Calculated properties

CHGNet 0.3.0 (machine-learned potential) gives SrCu2O2 in I4_1/amd (+1.6% uniaxial strain parallel to [110]) a volume of 15.0 Å³/atom. MS0 gives Cs2Sb2OTe3 in P1 a volume of 41.4 Å³/atom. vdW-DF3-opt1 predicts that RbCs2As in Fm-3m has a volume of 39.4 Å³/atom. GGA-PBEsol predicts that ordered LiMg0.5Zn0.5H3 in R3 has a volume of 8.7 Å³/atom. GGA-PBEsol predicts that IrSbP in P21/c has a volume of 18.4 Å³/atom. Experimentally, NbIrGe (Pnma) has a volume of 15.52 Å³/atom (diffraction). PET-OMat-S (machine-learned potential) gives half-Heusler NbIrGe in F-43m a volume of 18.3 Å³/atom. GFN1-xTB (tight binding) predicts that ordered In0.5Ga0.5N in R3m (under 4 GPa pressure) has a volume of 14.3 Å³/atom. BEEF-vdW gives AuGeTe4 in C2/m a volume of 29.1 Å³/atom. HSE predicts that Pb6CdTe7 in I4/mmm has a volume of 33.7 Å³/atom. GGA-PBEsol gives Ti4RuAlC2 in P-6m2 a volume of 12.9 Å³/atom. SOGGA predicts that YMg5Pd3Zn3 in Imm2 has a volume of 17.1 Å³/atom. GGA-PBEsol gives NbSi4GeC4 in Cm a volume of 12.5 Å³/atom. r2SCAN+SOC predicts that Sc2PdAg in P4/mmm has a volume of 18.9 Å³/atom. Experiment gives unstrained CaSi (Cmcm) a volume of 24.22 Å³/atom (diffraction). HSE predicts that CrB-type calcium monosilicide (-2% uniaxial strain parallel to [100]) has a volume of 23.5 Å³/atom. LDA predicts that CuAl3As2Te2 in P-4m2 has a volume of 24.1 Å³/atom. mBEEF predicts that Mg3TiPd4 in P4/mmm has a volume of 15.7 Å³/atom.